Simulation summary

Q: What does HSE06 give for Zr2As2Te (space group #71)?
A: The density of electronic states g(E) within roughly 0.2 eV on either side of the Fermi level is 0.080 states/eV per atom.

Q: What does LDA give for UAsTe (space group #129) ((001) biaxial strain, ε = +4.5%)?
A: The net spin moment is 0.7 Bohr magnetons per atom.
Experimentally, unstrained UAsTe (I4/mmm) has a saturation moment per atom of 0.43 μB (magnetization).

Q: What does LDA give for ZnIr2Fe (space group #123) (remark: not the ground state)?
A: The net spin moment is 0.4 Bohr magnetons per atom.

Q: What does PET-OMAD-S (machine-learned potential) give for Rb2ZnGeSe4 (space group P4/nbm)?
A: The E_f is -0.8 eV atom⁻¹.

Q: What does r2SCAN give for ZrHf3N4O2 (space group #38)?
A: The V/N is 17 Å³ per atom.

Q: What does PBEsol+SOC give for UGa2 (space group P6/mmm) (remark: doubtful: the cell's symmetry or starting geometry may have kept it from a lower structure)?
A: The net spin moment is 0.6 Bohr magnetons per atom.
When it is measured, the saturation moment per atom is 0.903 μB (AlB2 type, magnetization).

Task: estimate the HSE12s result for ZrGe (space group #216).
Answer: theoretical direct gap Eg,dir 0.499 eV

Q: What does HSE06 give for Zr2Pt6B (space group Fm-3m) (on the lattice of V2Pt6B)?
A: The theoretical energy band gap is 0.0 eV.

Q: What does r²SCAN+D3(BJ) give for C6H3Cl3 (space group #15) ((001) plane strained biaxially by -2.4%, remaining dimensions unchanged)?
A: The reciprocal of the direction-averaged inverse hole effective mass is 1.747 m0, the elastic strain energy is 1.544 meV/atom and the mean biaxial stress (tension positive) is -0.784 GPa.

Q: What does r2SCAN give for Hg2BaP2 (space group #164)?
A: The E_f is -0.5 eV atom⁻¹.

Task: estimate the HSE06 result for RhKCsF6 (space group #156) (sheared by +3% between the [0001] and [1-100] axes).
Answer: net spin moment 0.1 Bohr magnetons per atom

Q: What does r2SCAN give for chalcopyrite ZnSiAs2 (space group I-42d) (+1.2% uniaxial strain along [001])?
A: The electron effective mass is 0.31 m0.

Q: What does HSE06 give for TiMn2CoO6 (space group #146) (remark: doubtful)?
A: The reciprocal of the direction-averaged inverse hole effective mass is 4.628 m0.

Task: estimate the rev-vdW-DF2 result for CrFCl2 (space group #71) ((001) biaxial strain, ε = +2%).
Answer: V/N 19 Å³ per atom

Q: What does r2SCAN give for inverse Heusler GaFeMn2 (space group #216) (remark: doubtful)?
A: The GH is 52.57 GPa, the Hill-averaged Young's modulus is 129.0 GPa, the single-crystal elastic constant C11 is 93.71 GPa, the single-crystal elastic constant C12 is 71.22 GPa, the single-crystal elastic constant C44 is 126.4 GPa and the Poisson's ratio from the Hill-averaged bulk and shear moduli is 0.227.

Task: estimate the MACE-MPA-0 (machine-learned potential) result for MgCa2O3 (space group #164).
Answer: V/N 13 Å³ per atom